Simulation summary

Crystal  Symmetry  Case  Method  Volume [Å³/atom]  experiment
Ti₂CO₂  #119  -  PET-OMat-S+D3(BJ) (machine-learned potential)  12.1  -
GeSi5C6  P31m  -  GGA-PBEsol  10.6  -
Ge2Ga2Te5  Cm  -  optB88-vdW  29.8  -
RbLiBi₂O₆  #155  -  SevenNet-0+D3(BJ) (machine-learned potential)  14.3  -
HfAg₅Sn₂  #25  +1% isotropic strain within the (100) plane  PET-OMat-S (machine-learned potential)  20.0  -
LiNbO3-type NiTiO₃  -  -1% isotropic strain within the (0001) plane  rigid-ion Morse (force field)  10.0  unstrained NiTiO3 (R-3): volume = 10.08 Å³/atom (diffraction)
Mn₄GaP₈  #88  -  GGA-PBE  14.8  -
alpha-Sn  Fd-3m  -  PET-OMAD-S (machine-learned potential)  34.8  volume = 34.19 Å³/atom (diffraction)
W₂Re₂SSe₇  #156  -  r2SCAN+D3(BJ)  20.0  -
La₂WO₆  #121  +1% isotropic strain within the (001) plane  CHGNet 0.3.0 (machine-learned potential)  17.1  unstrained La2WO6 (Pmn21): volume = 15.04 Å³/atom (298 K, diffraction)
LaYNb₂O₈  #82  -  AM05  13.1  -
TiSiO4  Cmmm  -  rigid-ion Morse (force field)  9.4  -
Sn3GeSi2N8  Pm  -1.6% biaxial strain in the (010) plane  GGA-PBE  13.7  -
CoCr2O4  F-43m  -2.25% biaxial strain in the (111) plane  GGA-PBE  10.2  unstrained CoCr2O4 (Fd-3m): volume = 10.34 Å³/atom (diffraction)
Bi₂InN₃  #164  -  GGA-PBE  15.8  -
macedonite (PbTiO₃)  -  -  r2SCAN meta-GGA  13.0  volume = 12.63 Å³/atom (diffraction)
ZnTiNiO4  Imma  -  GGA-PBE  10.8  -
InGaO₃  #155  +2.4% isotropic strain within the (0001) plane  GGA-PBE  12.0  unstrained InGaO3 (P63/mmc): volume = 11.42 Å³/atom (diffraction)
WHf₃O₈  #65  -  RPBE  12.7  -
TaNb₂C₃  #12  ordered, space group C2/m, 50% unlike pairs  GGA-PBEsol  11.0  -
TiVO4  Cmmm  -0.5% uniaxial strain along [001]  GGA-PBEsol  10.0  -
inverse spinel Mg₂SnO₄  #74  -  rigid-ion Morse (force field)  11.6  -
chalcopyrite CuInSe₂  #122  +0.5% isotropic strain within the (110) plane  PET-OMAD-S (machine-learned potential)  24.2  unstrained CuInSe2 (I-42d): volume = 24.24 Å³/atom (diffraction)
KInSe₂  #115  -  optB88-vdW  35.6  KInSe2 (C2/c): volume = 31.17 Å³/atom (diffraction)
CsPbCl₂Br  #123  -2% [100] uniaxial strain  GGA-PBE  39.6  -
CdZnTe2  P-4m2  -  PET-OMat-S (machine-learned potential)  32.8  -
RuO2  P42/mnm  +1.2% biaxial strain in the (001) plane  GFN1-xTB (tight binding)  10.7  unstrained RuO2 (P42/mnm): volume = 10.45 Å³/atom (diffraction)
BaSrHf₂O₆  #123  -  GGA-PBE  14.7  -
W₄GaAlC₂  #187  +1% [0001] uniaxial strain  CHGNet 0.3.0 (machine-learned potential)  13.4  -
Cd₂SeTe  #38  -  GGA-PBE  28.6  -
AuZr₂  #139  -  RPBE  21.8  volume = 20.52 Å³/atom (diffraction)
Zn3SSe2  I-4m2  -  GGA-PBE  22.4  -